Measurements on unstrained MoTe2 (P63/mmc) find a smallest direct gap of 1.03 eV (room-temperature photoluminescence). HISS gives alpha-MoTe₂ ((112̄0) biaxial strain, ε∥ = +1.5%, ε⊥ = 0) a computed smallest valence-to-conduction band gap at the same k-point of 1.350 eV.
When LaF3 (P-3c1) is measured, the band gap is 10.0 eV (approximate). LC-ωPBE gives LaF₃ in P6₃/mmc a computed smallest valence-to-conduction band gap at the same k-point of 15.38 eV.
r²SCAN+D3(BJ) gives C3H5NTe2 in P-1 a computed smallest valence-to-conduction band gap at the same k-point of 2.181 eV.
HSE06+D3(BJ) predicts that GeBiTe3 in R-3 has a computed smallest valence-to-conduction band gap at the same k-point of 0.626 eV.
hybrid DFT (HSE06) gives Cu₂ZnSnS₄ in I4̄ (-2.4% strain applied along the [110] axis) a computed smallest valence-to-conduction band gap at the same k-point of 1.490 eV, an E(ε) − E(0) of 3.287 meV atom⁻¹ and a longitudinal stress in uniaxial tension (+) or compression (−) of -2.087 GPa.
TPSS gives Lu₃AlO₆ in R3 (at a pressure of 9 GPa) a computed smallest valence-to-conduction band gap at the same k-point of 4.391 eV.
WC gives CsK₂Au₃Sb₂ in R3̄m a computed smallest valence-to-conduction band gap at the same k-point of 0.933 eV.
evGW@r²SCAN gives Zn2LaBiO6 in R-3 (remark: doubtful: differences from other cells or methods may come from unequal k-meshes, smearings or other settings) a computed smallest valence-to-conduction band gap at the same k-point of 4.505 eV.
hybrid DFT (HSE06) gives B₂Sc₃N₄P in I4̄m2 a computed smallest valence-to-conduction band gap at the same k-point of 1.273 eV.
When Sb2O3 (orthorhombic, Pccn) is measured, the optical gap is 3.3 eV. SOGGA11-X predicts that Sb2O3 in P63mc has a computed smallest valence-to-conduction band gap at the same k-point of 3.324 eV.
TM gives Bi₂Ge₃O₉ in P6₃/m ((112̄0) in-plane biaxial strain of -1.2%) a computed smallest valence-to-conduction band gap at the same k-point of 3.205 eV.
B3PW91 gives CdAl2O4 in P-42m a computed smallest valence-to-conduction band gap at the same k-point of 4.416 eV.